Calculated properties

crystal & space group & case & lab value & theory & remark & volume [Å³/atom] \\
\hline
Ti$_{10}$PbSi & C2/m & - & - & HSE12s & - & 17 \\
Mg$_{3}$ZnO$_{4}$ & Pm$\bar{3}$m & under an applied pressure of 5 GPa & - & DFT-r2SCAN & - & 9 \\
SnS & Pnma & +2.4% uniaxial strain along [001] & unstrained SnS (Pnma): volume = 24.54 Å³/atom (diffraction) & optB86b-vdW & - & 25 \\
TaRhNi$_{4}$ & F$\bar{4}$3m & (001) in-plane biaxial strain of +0.75% & - & DFT-r2SCAN & - & 12 \\
MgZnS$_{2}$ & R3m & (0001) in-plane biaxial strain of -4.5% & - & DFT-PBEsol & - & 20 \\
SrCoZn$_{6}$ & P4/mmm & - & - & DFT-r2SCAN & - & 18 \\
In$_{2}$Al$_{3}$As$_{3}$Bi$_{2}$ & Imm2 & - & - & SevenNet-0 (machine-learned potential) & - & 29 \\
TiSeTe & P$\bar{3}$m1 & - & - & rVV10 & - & 25 \\
Y$_{2}$Co$_{2}$In & Immm & - & - & DFT-HSE06 & doubtful & 21 \\
Ca$_{2}$CdO$_{3}$ & Immm & - & - & SCAN+rVV10 & - & 13 \\
CuAu-ordered copper indium disulfide & P$\bar{4}$m2 & - & CuInS2 (I-42d): volume = 21.22 Å³/atom (diffraction) & BEEF-vdW & - & 22 \\
CdI2-type silicon(IV) sulfide & - & under an applied pressure of 1.5 GPa & SiS2 (I-42d) at ambient pressure: volume = 21.34 Å³/atom (diffraction) & r2SCAN+D4 & - & 18 \\
monoclinic AlNbO4 & C2/m & - & - & DFT (LDA) & - & 12 \\
BaLaNi2P2 & P-3m1 & - & - & SevenNet-l3i5 (machine-learned potential) & - & 21 \\
KHI$_{2}$ & C2/c & - & - & DFT (LDA) & - & 34 \\
Ir$_{2}$PtCuAl$_{4}$ & C222 & - & - & DFT (LDA) & - & 13 \\
PdTl$_{2}$Cl$_{6}$ & Fm$\bar{3}$m & - & - & SevenNet-l3i5 (machine-learned potential) & - & 28 \\
TiNb$_{2}$V & F$\bar{4}$3m & - & - & OFR2 & - & 16 \\
SrLaPd$_{2}$Sb$_{2}$ & P$\bar{3}$m1 & - & - & DFT-HSE06 & - & 26 \\
Ba$_{2}$Ni$_{2}$In & R$\bar{3}$m & under an applied pressure of 1 GPa & - & DFT-HSE06 & - & 32 \\
SnGe$_{2}$Si$_{7}$ & R3m & - & - & DFT-r2SCAN & - & 22 \\
MgZn$_{2}$Se$_{3}$ & Cmc2$_{1}$ & - & - & PET-OMat-S (machine-learned potential) & - & 25 \\
CsIF6 & R-3m & - & - & DFT (LDA) & - & 18 \\
Te$_{2}$Se & P6$_{3}$mc & under an applied pressure of 3 GPa & - & HSE06+D3(BJ) & - & 26 \\
RbAuC$_{2}$ & P4/mmm & - & - & PET-OMat-S+D3(BJ) (machine-learned potential) & - & 26 \\
GaAl$_{2}$N$_{3}$ & I$\bar{4}$m2 & - & - & PET-OMat-S+D3(BJ) (machine-learned potential) & - & 11 \\
Cd$_{2}$AsCl & I$\bar{4}$2d & - & - & PET-OMAD-S (machine-learned potential) & - & 29 \\
Sn$_{5}$Si$_{3}$ & Cm & - & - & r2SCAN+SOC & - & 29 \\
Ga$_{2}$TeS$_{2}$ & I4$_{1}$md & - & - & DFT-PBEsol & - & 25 \\
TiMo2Sb & P42/mmc & - & - & BEEF-vdW & - & 17 \\
Sr$_{4}$Pt & P2/m & - & - & DFT-r2SCAN & - & 46 \\
TaAl$_{2}$ & Cmmm & - & - & DFT-r2SCAN & - & 16 \\